When antifluorite Li2S (space group Fm-3m) is calculated with GGA-PBEsol, the volume is 15.1 Å³ per atom. In experiments on it, the volume is 15.62 Å³/atom (diffraction).